First-principles data

In2ScN3 [No. 164] by DFT (LDA) (remark: doubtful) → hole effective mass (harmonic mean over directions) 0.419 mₑ
wurtzite SiC, (0001) in-plane biaxial strain of +2% by r²SCAN+D4 → volume per atom 10.6 Å³ per atom; vs experiment: unstrained SiC (P63mc): volume 10.34 Å³/atom (diffraction)
rock-salt LaTe [Fm-3m] by DFT (PBEsol) → length of lattice vector a 6.390 Å, crystal density 6.785 g/cc, mean nearest-neighbour distance 3.195 Å; vs experiment: a = 6.41 Å (rock-salt), density 6.68 g/cm³ (cubic, theoretical density)
TaRuN [No. 129] by DFT (PBEsol) → elastic constant C33 466.5 GPa, elastic constant C44 144.8 GPa, VRH Poisson's ratio 0.280, v_L (polycrystal) 6.248 km s⁻¹, polycrystalline shear wave velocity 3.454 km s⁻¹, Debye characteristic temperature from elastic data 503.5 K
C [No. 227], (001) in-plane biaxial strain of +2% by PET-MAD-S 1.6 (machine-learned potential) → volume per atom 5.8 Å³ per atom; vs experiment: unstrained C (Fd-3m): volume 5.67 Å³/atom (313 K, diffraction)
Be [P63/mmc] by DFT (PBEsol) → volume per atom 7.9 Å³ per atom; vs experiment: volume 8.11 Å³/atom (diffraction)
hcp Mg [P63/mmc], at 0.5 GPa by DFT (PBEsol) (remark: doubtful) → density of states N(E) averaged over approximately E_F ± 0.2 eV 0.371 states/eV per atom
wurtzite BP [No. 186] by DFT (LDA) → elastic constant C33 478.8 GPa, elastic constant C44 137.3 GPa, VRH Poisson's ratio 0.136, H_V (empirical estimate) 25.42 GPa, v_L (polycrystal) 11.45 km s⁻¹, polycrystalline shear wave velocity 7.431 km s⁻¹; vs experiment: BP (F-43m): Poisson's ratio 0.19, Vickers hardness 33 GPa (indentation)